Calculated properties

LiBaAs (P-6m2), P = 1.5 GPa by DFT (PBEsol) => volume 26 Å³/atom
K2PdF4 (P4/mmm) by rev-vdW-DF2 => volume 19 Å³/atom
CaZnSbF (P4/nmm) by DFT (PBEsol) => volume 19 Å³/atom
antiperovskite Ti3InC (Pm-3m) by PET-OMAD-S (machine-learned potential) => volume 15 Å³/atom
GaBP2 (P-4m2), -1% biaxial strain in the (001) plane by DFT (PBEsol) => volume 15 Å³/atom
W2TaC3 (P-6m2) by DFT (PBEsol) => volume 11 Å³/atom
hexagonal WC, uniaxial strain ∥ [0001]: +1.2% by MACE-MPA-0 (machine-learned potential) => volume 10 Å³/atom; vs measured: unstrained WC (P-6m2): volume 10.38 Å³/atom (diffraction)
rock-salt RbF (Fm-3m) by DFT-LDA => volume 20 Å³/atom; vs measured: volume 22.43 Å³/atom (diffraction)
Cu3In2GaO6 (C2/m) by PET-OMAD-S (machine-learned potential) => volume 13 Å³/atom
ZnTe, -1.2% isotropic strain within the (001) plane by optB86b-vdW => volume 28 Å³/atom; vs measured: unstrained ZnTe (F-43m): volume 28.08 Å³/atom (diffraction)
bcc V by DFT-LDA => volume 13 Å³/atom; vs measured: volume 13.86 Å³/atom (diffraction)
NbIr3 (Pm-3m) by DFT-LDA => volume 14 Å³/atom; vs measured: volume 14.72 Å³/atom (diffraction)